Computed values

At the LDA level, HfPtSe₄ (P1) (remark: doubtful: it includes the strain energy of another functional's geometry) shows a ΔE vs. C2/m order of 31.16 meV atom⁻¹. At the MACE-MPA-0 (machine-learned potential) level, Ba2Zn2As2O (I4/mmm) shows an elastic stiffness constant C44 of 17.34 GPa and a Poisson's ratio from the Hill-averaged bulk and shear moduli of 0.260. At the v2-sregTM level, WNb₃S₇Te (Pm) (under biaxial strain of +1.2% in the (001) plane) shows a density of states within about 0.4 eV of the Fermi energy of 0.576 states/eV per atom. At the r2SCAN+D3(BJ) level, LiScO₂ (R3̄m) (remark: without LO-TO splitting) shows a highest optical phonon frequency at Γ of 832 cm⁻¹. At the PBEsol level, Cr7Ir (P4/mmm) (on the lattice of Co7Ir) shows a density of states within about 0.2 eV of the Fermi energy of 1.167 states/eV per atom. At the EV93 level, SO2 (Aea2) shows a hole eff. mass (directional harmonic avg.) of 2.368 m_0. According to LDA, NbMnIn (P6₃/mmc) has a net spin moment of 0.69 μ_B/atom. At the r²SCAN level, BaAu (Pnma) (-0.75% uniaxial strain along [010]) shows an a-axis length of 8.386 Å, a lattice constant b of 4.957 Å, a lattice parameter c of 6.430 Å, a mass per unit volume of 8.307 g/cm^3, a ⟨dNN⟩ of 3.253 Å and a minimum distance from Ba to its nearest neighbors of 3.394 Å. In experiments on BaAu (Pnma), a = 8.331, b = 4.931, c = 6.393 Å (diffraction, on the paper's own axes). According to PET-OMat-S (machine-learned potential), NbFeAs (P6̄2m) (remark: not the ground state) has a mean atomic volume of 14.3 Å^3/atom. At the r²SCAN level, SnGe3SSe3 (I4mm) shows a hole eff. mass (directional harmonic avg.) of 1.105 m_0 and a median photon energy hν for optical transitions of 2.023 eV. According to SevenNet-l3i5 (machine-learned potential), W₅CoRu₅Pt (Imm2) has a wavenumber of the lowest-lying optical phonon at the Brillouin zone centre (negative if imaginary) of 40.25 cm⁻¹. According to HSEsol, In4SSeTe4 (Cm) (on the lattice of Sb4SSeTe4) (remark: doubtful: the gap is so narrow that the bands may be crossed or inverted) has a computed smallest valence-to-conduction band gap at the same k-point of 0.201 eV. At the MACE-MPA-0 (machine-learned potential) level, Co₁₀Au₂In₃Bi (Pmmm) shows a formation enthalpy of 0.28 eV atom⁻¹. According to LDA, TiAlMo₅ (Fmm2) has a density of states within about 0.2 eV of the Fermi energy of 0.712 states/eV per atom. According to MACE-MPA-0 (machine-learned potential), Sn₆C₅Si₅ (P3m1) has a polycrystalline shear modulus in the Voigt-Reuss-Hill approximation of 31.78 GPa, a Hill Young's modulus EH of 85.80 GPa, an elastic stiffness constant C11 of 129.6 GPa, an elastic stiffness constant C12 of 69.49 GPa, an elastic stiffness constant C13 of 76.74 GPa and an elastic stiffness constant C33 of 158.7 GPa. At the SevenNet-0 (machine-learned potential) level, FeIr₂Co (Pmmn) (under biaxial strain of -1% in the (001) plane) shows an energy relative to the unstrained structure of 2.625 meV atom⁻¹ and a half-trace of the in-plane stress tensor (compression negative) of -3.392 GPa. At the r2SCAN-L level, Ba₂Ca₂ZnCu (Amm2) (remark: doubtful: it includes the strain energy of another functional's geometry) shows a formation enthalpy of -0.10 eV atom⁻¹. According to PBE0-1/3, MgAg2SnTe4 (Fmm2) (remark: doubtful: it includes the strain energy of another functional's geometry) has a ΔE vs. I4̄ order of 8.972 meV atom⁻¹. According to r2SCAN+rVV10, Nb₄V₂Mo₃ (P3̄m1) (under biaxial strain of -1% in the (0001) plane) has a computed energy gap of 0.00 eV. At the DD-RSH-CAM level, LiSbO₂ (P4/nmm) shows a computed smallest valence-to-conduction band gap at the same k-point of 1.815 eV and a median photon energy hν for optical transitions of 5.157 eV. At the B3LYP level, rhombohedral Zn₂GeO₄ shows a wavenumber of the lowest-lying optical phonon at the Brillouin zone centre (negative if imaginary) of 70.02 cm⁻¹. At the PET-MAD-S 1.6 (machine-learned potential) level, V₂Pd₃ (I4/mmm) (uniaxial strain ∥ [110]: +1.5%) shows a mean atomic volume of 14.2 Å^3/atom. At the HSE06 level, MnFe₂Pb₃ (Cmmm) shows a computed energy gap of 0.00 eV. According to PBEsol, SrO (Pm3̄m) (under an applied pressure of 20 GPa) has a computed energy gap of 2.56 eV. In experiments on SrO (Fm-3m) at ambient pressure, the band gap is 5.7 eV.